{"formula": "hexagonal SnMg", "sg": "No. 187", "xc": "DFT-r2SCAN", "mass density [g cm⁻³]": 4.934, "mean NN distance [Å]": 3.118, "cell parameter a [Å]": 3.380, "c-axis lattice parameter [Å]": 4.865, "mean bond length between the Mg site and its 12 nearest neighbours [Å]": 3.249}
{"formula": "FeNi2Ge", "sg": "Fm-3m", "xc": "MACE-MPA-0 (machine-learned potential)", "ΔE_f [eV per atom]": -0.11, "observed": "FeNi2Ge (alloy, Pm-3m): formation enthalpy = -103.2 kJ/mol (high-temperature direct reaction calorimetry)"}
{"formula": "orthorhombic Zn₃Se₂Te", "sg": "No. 44", "case": "-3% biaxial strain in the (001) plane", "xc": "DFT-r2SCAN", "longest Zn bond length in the first coordination shell [Å]": 2.612, "strain component in the direction normal to (001) [%]": 3.369}
{"formula": "trigonal SnCdSe", "sg": "No. 156", "xc": "DFT-HSE06", "remark": "without LO-TO splitting", "highest-frequency Γ mode without LO–TO splitting [1/cm]": 139}
{"formula": "Ca2SrSn2O7", "sg": "I4/mmm", "xc": "WC", "effective mass of electrons [m_0]": 0.34}
{"formula": "monoclinic ZnMgCd₄Se₅Te", "sg": "No. 8", "case": "-1% biaxial strain in the (001) plane", "xc": "DFT-PBEsol", "elastic strain energy [meV per atom]": 1.120, "average in-plane stress (tensile positive) [GPa]": -0.650}
{"formula": "orthorhombic GaAl₂Ni₃Fe₃Ta₃", "sg": "No. 44", "xc": "HISS", "calculated energy gap [eV]": 0.00}
{"formula": "B5N3PAs", "sg": "Imm2", "case": "+1.5% biaxial strain in the (100) plane", "xc": "DFT-PBEsol", "volume per atom [Å^3/atom]": 8.5}
{"formula": "Mg2Pt4Pd2B", "sg": "I4/mmm", "xc": "DFT (LDA)", "calculated energy gap [eV]": 0.00}
{"formula": "cubic Sr₄TeS₃", "sg": "No. 221", "xc": "PET-OMat-S+D3(BJ) (machine-learned potential)", "shear sound speed (polycrystalline) [km s⁻¹]": 2.733, "Debye characteristic temperature from elastic data [K]": 291.8}
{"formula": "tetragonal GaY₂", "sg": "No. 140", "xc": "DFT-PBEsol", "ΔE_f [eV per atom]": -0.42}
{"formula": "orthorhombic RbTe", "sg": "No. 55", "xc": "DFT-r2SCAN", "remark": "doubtful", "static dielectric constant κ": 8.9}